{"compound": "Ge2O3", "system": "neutral Ge vacancy (3-fold site) in a sheet, 30-atom cell", "method": "HSEsol", "theoretical maximum gap around the Fermi energy [eV]": 4.844, "theoretical gap between the highest occupied and lowest unoccupied levels [eV]": 4.844}
{"compound": "Mg3Y2Si3N8", "space_group": "Pm", "system": "neutral Mg vacancy (site 2 of 2), 32-atom cell", "method": "M05", "theoretical gap between the highest occupied and lowest unoccupied levels [eV]": 2.099, "total spin moment per cell [μB]": 2, "highest spin magnetic moment among all atomic sites [μB]": 0.636}
{"compound": "Ga₂Al₄P₃As₃", "space_group": "Cm", "system": "antimony substitutional on phosphorus (site 3 of 3), site fraction 1/6", "method": "DFT-PBEsol", "remark": "doubtful: it relaxed to a cell whose proportions differ from the given one's by over 8%", "theoretical maximum gap around the Fermi energy [eV]": 1.070, "theoretical gap between the highest occupied and lowest unoccupied levels [eV]": 1.070}
{"compound": "RhCo7", "space_group": "P-6m2", "system": "Ni substituting for Co (site 2 of 3), 1 in 21", "method": "SOGGA", "DOS near EF (about ±0.4 eV) [states/eV per atom]": 1.086, "spin polarization near the Fermi level [%]": -32.48, "total spin moment per cell [μB]": 35.06, "highest spin magnetic moment among all atomic sites [μB]": 1.712}
{"compound": "TaNO", "space_group": "C2/m", "experiment": "optical gap = 2.15 eV (roughly, at an unstated temperature)", "method": "DFT-HSE06", "theoretical maximum gap around the Fermi energy [eV]": 3.425, "theoretical gap between the highest occupied and lowest unoccupied levels [eV]": 3.425}
{"compound": "PtPdCu6", "space_group": "P4/mmm", "system": "neutral Cu-on-Pd antisite, 32-atom cell, from the pure elements", "method": "PET-OMat-S (machine-learned potential)", "ΔEf [eV]": 0.43}
{"compound": "Ca4AuGa3", "space_group": "Pmm2", "system": "neutral Ca vacancy (next to 2 Au and 5 Ga), 32-atom cell", "method": "DFT-HSE06", "DOS near EF (about ±0.4 eV) [states/eV per atom]": 0.525}
{"compound": "In₃GaS₄", "space_group": "Cm", "method": "r2SCAN+D3(BJ)", "density [g/cm3]": 4.478, "average nearest-neighbor distance ⟨dNN⟩ [Å]": 2.446, "lattice parameter along the a axis [Å]": 16.24, "unit cell dimension b [Å]": 3.791, "lattice constant c [Å]": 6.596, "angle between the a and c axes of the conventional cell [degrees]": 97.91}
{"compound": "TiCoGa₂", "system": "(001)-oriented slab, approximately 9 Å thick, indexed in the unit cell of the ordered structure", "method": "rMS-RPBEl", "DOS near EF (about ±0.2 eV) [states/eV per atom]": 0.428}
{"compound": "Co₃Ga₂Ge₂(100)", "space_group": "Immm", "system": "thickness t = 7.8 Å", "method": "optB88-vdW", "remark": "doubtful: it includes the strain energy of another functional's geometry", "γ_surf [J/m^2]": 1.05}
{"compound": "Sc₅Pd₄Zn", "space_group": "P4/mmm", "method": "PET-OMat-S (machine-learned potential)", "average volume per atom [Å^3/atom]": 18.4}
{"compound": "HfZr₂TiS₈", "space_group": "Pm", "system": "two-dimensional crystal, 1-layer-thick film", "method": "HSE06+D3", "EA [eV]": 5.28}
{"compound": "Hf₄MnFe₃", "space_group": "P4/mmm", "system": "neutral vacancy on the hafnium sublattice (next to 4 Fe and 4 Mn), 32-atom host supercell, chemical potentials taken from the elemental phases", "method": "DFT-PBEsol", "ΔEf [eV]": 4.72}
{"compound": "YIr2GaSi", "space_group": "P4/nmm", "system": "(100) surface, 4.1 Å film", "method": "HSE12s", "remark": "doubtful", "WF [eV]": 4.21}
{"compound": "Ag₄GeSb₃Te₈", "space_group": "R3̄m", "system": "neutral vacancy on the silver sublattice (site 1 of 2), 32-atom host supercell", "method": "DFT-r2SCAN", "DOS near EF (about ±0.4 eV) [states/eV per atom]": 0.316}
{"compound": "Cs3MnCl5", "space_group": "I4/mcm", "system": "neutral Cl vacancy (next to 6 Cs), 36-atom cell", "method": "DFT-r2SCAN", "theoretical maximum gap around the Fermi energy [eV]": 3.728, "theoretical gap between the highest occupied and lowest unoccupied levels [eV]": 0.080}
{"compound": "ScRh2Si2", "space_group": "I4/mmm", "system": "(100) surface, 7.9 Å film", "method": "BLYP", "remark": "doubtful: it includes the strain energy of another functional's geometry", "γ_surf [J/m^2]": 1.40}
{"compound": "Mg₉GaSn₂", "space_group": "P4/mmm", "system": "zinc substitutional on tin, site fraction 1/8", "method": "DFT (LDA)", "remark": "doubtful: it includes the strain energy of another functional's geometry", "substitution energy E_sub [eV]": 0.51}
{"compound": "CsK₄CuO₂Se", "space_group": "P4/mmm", "system": "arsenic substitutional on oxygen, site fraction 1/8", "method": "DFT-r2SCAN", "total spin moment per cell [μB]": 1, "highest spin magnetic moment among all atomic sites [μB]": 0.221}
{"compound": "TiMnRhSn", "space_group": "F4̄3m", "method": "HISS", "remark": "doubtful: a missing or small moment may come from starting with too little spin, or none", "theoretical maximum gap around the Fermi energy [eV]": 0.966, "theoretical gap between the highest occupied and lowest unoccupied levels [eV]": 0.966}
{"compound": "CsLa2CuSe4", "space_group": "Cmcm", "system": "P substituting for Se (next to 1 Cu), 1 in 16", "method": "DFT-HSE06", "theoretical maximum gap around the Fermi energy [eV]": 1.550, "theoretical gap between the highest occupied and lowest unoccupied levels [eV]": 0.000}
{"compound": "NaSbSeS", "space_group": "P2/m", "method": "DFT-HSE06", "strong-absorption onset (α = 10 μm⁻¹) [eV]": 2.188, "R(589 nm) [%]": 34.52, "refractive index n (λ = 589 nm)": 3.819, "extinction coefficient at 589 nm": 0.327, "refractive index n (λ = 193 nm)": 1.171, "extinction coefficient at 193 nm": 2.437}
{"compound": "TaHf₂S₄Se₂", "space_group": "Cm", "method": "optB88-vdW", "ΔHf [eV atom⁻¹]": -1.37}
{"compound": "Pd₉In₂Sb", "space_group": "P4/mmm", "system": "silver substitutional on indium, site fraction 1/8", "method": "DFT-HSE06", "remark": "doubtful", "substitution energy E_sub [eV]": 2.26}